DFT results

When ZrGeO4 [I41/a] is calculated with optB88-vdW, the volume per atom is 11 Å³ per atom. Experiment gives it a volume of 10.41 Å³/atom (diffraction). When Ba6Al4(B6O13)(B6O14)(BO3)2 [P-1] is calculated with BEEF-vdW, the calculated energy band gap is 4.7 eV. When orthorhombic Na2W2O7 [Cmce, No. 64] is calculated with r2SCANh (remark: of the electrons alone, at long wavelengths), the refractive index n is 1.73 and the n_max − n_min is 0.177. We ran PBE+D3 on Heusler LiPd2Ge [Fm-3m, No. 225] and found that its unit cell dimension a is 5.983 Å. As measured, LiPd2Ge (Fm-3m) has a = 6.008 Å (Heusler L21, 300 K, powder XRD). We ran r2SCAN on cervantite (SbO2) and found that its heat of formation is -1.5 eV per atom. When it is measured, the formation enthalpy is -907.5 kJ/mol for Sb2O4 (cervantite, 298.15 K). We ran revPBE on hexagonal CeNi2Al3 [P6/mmm, No. 191] and found that its volume per atom is 17 Å³ per atom. When alpha-CdSO4 [Pmn2_1, No. 31] is calculated with HSE06, the unit cell dimension a is 6.519 Å, the unit-cell edge length b is 4.806 Å and the c-axis lattice parameter is 4.830 Å. Experimentally, it has a = 6.558, b = 4.698, c = 4.719 Å (diffraction, on the paper's own axes). We ran rVV10 on rock-salt CoO (remark: the mean of the levels into which its lower symmetry splits it) and found that its νTO(Γ) is 344 cm^-1. Experimentally, it has a zone-centre TO phonon of 349 cm⁻¹ (infrared). We ran PBE+D3 on rhombohedral GdFe3(BO3)4 [R32, No. 155] (remark: D3 may have made this false) and found that its bulk modulus B0 is 161 GPa. We ran RPBE on Cu and found that its volume per atom is 12 Å³ per atom. In experiments on it, the volume is 11.60 Å³/atom (diffraction). We ran r2SCAN+D4 on monoclinic KEuSiS4 [P2_1, No. 4] and found that its heat of formation is -1.5 eV per atom. We ran PBEsol on rock-salt PbTe [Fm-3m] and found that its volume per atom is 33 Å³ per atom. Experimentally, PbTe (Fm-3m) has a volume of 33.36 Å³/atom (120 K, diffraction). When Cr2GeC MAX phase is calculated with LAK, the site-resolved spin magnetic moment of Cr is 2.17 Bohr magnetons. We ran HSEsol on orthorhombic K4Nb2S11 [Pca2_1, No. 29] and found that its heat of formation is -1.0 eV per atom. We ran PBE on Ag3CuS2 [I41/amd] and found that its calculated minimum direct band gap is 0.23 eV. Experiment gives it a band gap of 1.05 eV (tetragonal, 298 K, direct, approximate value). We ran RPBE on monoclinic KEuGeS4 [P2_1, No. 4] and found that its magnetic moment is 0.9 μB per atom. When InP is calculated with HSEsol, the calculated energy band gap is 1.4 eV. Measurements on it find a band gap of 1.3 eV (300 K). When cubic Gd3Ga5O12 [Ia-3d, No. 230] is calculated with r2SCAN, the volume per atom is 12 Å³ per atom. Measurements on it find a volume of 11.87 Å³/atom (diffraction). When gamma-CuI is calculated with LDA, the νTO(Γ) is 155 cm^-1. Experimentally, CuI (F-43m) has a zone-centre TO phonon of 16.6 meV (zincblende, 4 K). When Ir is calculated with BEEF-vdW, the bulk modulus B0 is 325 GPa. Experimentally, it has a bulk modulus of 370.37 GPa (cubic, 298 K). We ran BEEF-vdW on monoclinic Ba6SbB3S12 [P2_1/c, No. 14] and found that its unit cell dimension a is 13.119 Å, its unit-cell edge length b is 21.360 Å, its c-axis lattice parameter is 8.612 Å and its β is 102.15 deg. We ran vdW-DF3-opt2 on Sc2Co [I4/mcm] and found that its site-resolved spin magnetic moment of Sc is 0.00 Bohr magnetons and its site-resolved spin magnetic moment of Co is 0.00 Bohr magnetons. When CsSCN [Pnma] is calculated with PBEsol, the volume per atom is 26 Å³ per atom. In the lab, it shows a volume of 26.31 Å³/atom (diffraction). We ran B3LYP on monoclinic NaCrSi2O6 [C2/c, No. 15] and found that its bulk modulus B0 is 130 GPa. When NaCrSi2O6 (C2/c) is measured, the bulk modulus is 134 GPa (with a fitted pressure derivative of 2.0, by high-pressure x-ray diffraction, on a single crystal).